Computed values

MoSi3C4 in P3m1 / PET-OMat-S (machine-learned potential) / C44: 78.89 GPa / VRH Poisson's ratio: 0.276 / longitudinal sound velocity vl (polycrystalline): 9.091 km s⁻¹ / S-wave velocity of the polycrystalline material: 5.056 km s⁻¹ / Debye temperature ΘD from the average sound velocity: 752.2 K
AlB3N4 in P-6m2, no. 187 / PBE+D3(BJ) / lattice parameter a: 2.706 Å / c-axis length: 12.90 Å / crystal density: 2.344 g/cm^3 / average nearest-neighbor distance ⟨dNN⟩: 1.562 Å
hafnium disulfide in Pa-3, no. 205 / LDA / computed energy gap: 0.32 eV; vs experiment: HfS2 (1T octahedral layered, P-3m1): band gap = 1.96 eV
CoAg2Ni in Pmm2, at 12 GPa / PBEsol / density of states N(E) averaged over approximately EF ± 0.2 eV: 1.021 states/eV per atom / spin polarization ratio near the Fermi energy: -66.30 % / largest atomic spin magnetic moment: 1.663 μ_B
Mg2CdPb in Pmm2, no. 25 / PBE / E_f: -0.05 eV/atom
wurtzite indium antimonide in P63mc, no. 186, +1.5% [1-100]/[11-20] shear strain / PBE / computed energy gap: 0.00 eV; vs experiment: unstrained InSb (zincblende, F-43m): band gap = 0.17 eV (300 K)
Ag3Cu3Al2 in R-3m / PBE / density of states N(E) averaged over approximately EF ± 0.2 eV: 0.271 states/eV per atom
Heusler TaRu2Al in Fm-3m / PBEsol / density of states N(E) averaged over approximately EF ± 0.2 eV: 0.036 states/eV per atom / G_VRH: 141.9 GPa / Hill Young's modulus EH: 360.6 GPa / C11: 461.5 GPa / C12: 162.7 GPa / C44: 137.1 GPa
SnSi4C5 in P3m1, no. 156, biaxially strained by -0.8% in the (0001) plane / PBE0@PBE / computed energy gap: 2.03 eV
Ge2ZrNbO6 in Pmm2, no. 25 / r2SCAN / cell volume per atom: 13.7 Å³ per atom
Hg4Cr2As3I3 in Pm, no. 6, ferromagnetic configuration / LDA / density of states N(E) averaged over approximately EF ± 0.4 eV: 0.237 states/eV per atom / spin polarization ratio near the Fermi energy: 64.85 % / largest atomic spin magnetic moment: 4.227 μ_B
PbZn5S2Se4 in Cm / r2SCAN+rVV10 / computed energy gap: 1.31 eV
Nb2WVO8 in C2/m / PBE (remark: not the ground state) / cell volume per atom: 11.5 Å³ per atom
Li2GaAlGe2 in R3m, no. 160 / PBEsol (remark: without LO-TO splitting) / highest optical phonon frequency at Γ: 378 1/cm
matlockite-type SrFBr in P4/nmm, no. 129, uniaxially strained by -3% along [110], zero transverse strain / HSE06 / computed lowest direct bandgap: 6.460 eV
manganese diselenide in Pa-3, no. 205, biaxially strained by +3% in the (001) plane / MACE-MPA-0 (machine-learned potential) (remark: not the ground state) / cell volume per atom: 19.9 Å³ per atom